Simulation summary

We ran HSE06 hybrid DFT on monoclinic IrSb2 (iridium antimonide) (space group No. 14) and found that its calculated least direct gap is 1.08 eV. We ran r2SCAN+rVV10 on TlCu2NbS4 (space group Pbcm) and found that its energy of formation is -0.73 eV per atom. When monoclinic Na2W2O7 (sodium tungsten oxide) (space group No. 5) is calculated with r2SCAN+U, the calculated band gap is 2.22 eV. When rhombohedral Li4YbAs2 (lithium ytterbium arsenide) (space group No. 166) is calculated with r2SCAN+rVV10, the energy of formation is -0.97 eV per atom. We ran HSE06 hybrid DFT on M-type TaYO4 (remark: without LO-TO splitting) and found that its top optical phonon is 831 cm⁻¹. When TaYO4 (C2/c) is measured, the highest zone-centre phonon is 825 cm⁻¹ (powder, Raman at room temperature). We ran r2SCAN+U on rhombohedral Cs2PbMnF6 (cesium lead manganese fluoride) (space group No. 166) and found that its largest atomic moment is 4.25 μB, its magnetisation is 0.00 T and its lead of parallel spins over the best other order is -7 meV per magnetic atom. We ran r2SCAN+rVV10 on Cs2SnGeBr6 (space group Pm) and found that its net moment is 0.00 μB per atom. We ran r2SCAN+rVV10 on tetragonal NaAlTe2 (sodium aluminum telluride) (space group No. 140) and found that its density is 4.42 g/cm³, its energy above competing phases is -5 meV/atom and its cohesive energy is 3.28 eV/atom. We ran r2SCAN+rVV10 on monoclinic CaGdAgS3 (calcium gadolinium silver sulfide) (space group No. 15) and found that its energy of formation is -1.83 eV per atom. We ran r2SCAN meta-GGA on rhombohedral KNa2CuC4 (potassium sodium copper carbide) (space group No. 166) and found that its net moment is 0.00 μB per atom. We ran r2SCAN meta-GGA on orthorhombic LuFeCo5P4 (lutetium iron cobalt phosphide) (space group No. 38) and found that its bulk modulus is 213 GPa. We ran r2SCAN+rVV10 on trigonal ThIrI (thorium iridium iodide) (space group No. 164) and found that its energy of formation is -1.12 eV per atom.